DFT results

crystal & space group & case & method & remark & result & expt. \\
\hline
aluminum zirconium sulfide Al2ZrS5 & I-4m2 & - & r2SCAN+rVV10 & - & net magnetization 0.0 μ_B/atom & - \\
aluminum titanium nitride AlTiN & I41md & - & r²SCAN & - & cell volume per atom 12 Å3/atom & - \\
cobalt palladium carbide Co3Pd3C & P31m & - & r²SCAN & the magnetic order is undecided & net magnetization 0.8 μ_B/atom & - \\
platinum gold zirconium oxide PtAu2ZrO5 & C2 & - & r²SCAN & - & E_f -1.3 eV atom⁻¹ & - \\
chalcopyrite ZnGeSb2 & I-42d & (102) surface & r2SCAN+D4 & - & surface energy per unit area 0.7 J m⁻² & - \\
copper silicide CuSi2 & Cmcm & - & r²SCAN & - & crystallographic density Dx 3.94 g/cm^3; formation energy ΔEcp relative to the most competing phases 43 meV per atom; E_coh per atom 4.40 eV atom⁻¹; D(EF) 0.13 per eV per atom & - \\
Ge1 S2 & P-42c & - & HSE06 & - & cell volume per atom 49 Å3/atom & Ge1 S2 (I-42d): volume 22.88 Å³/atom (diffraction) \\
beryllium nitride Be3N2 & Cmc21 & - & r²SCAN & - & net magnetization 0.0 μ_B/atom & - \\